Calculated properties

Measurements on MgTe (F-43m) find a band gap of 3.4 eV (zincblende, direct, low temperature). At the HSE06 hybrid DFT level, magnesium telluride (F$\bar{4}$3m) shows a theoretical bandgap of 3.28 eV.
At the r2SCAN+rVV10 level, NiGaS2 (I212121) shows a magnetic moment per atom of 0.25 μB per atom.
At the r2SCAN meta-GGA level, the (100) surface of LaMoO3 (Pnma) shows a surface energy γ of 1.47 J m⁻².
Experiment gives Cs2PtI6 (Fm-3m) a band gap of 1.3 eV (powder, experimental gap). According to HSE06, with r2SCAN's spin-orbit correction, vacancy-ordered double perovskite cesium platinum iodide (light: sun, lifetime: 1, gap: HSE06, bands: semilocal) has a theoretical cell absorber E$_{g}$ of 1.06 eV.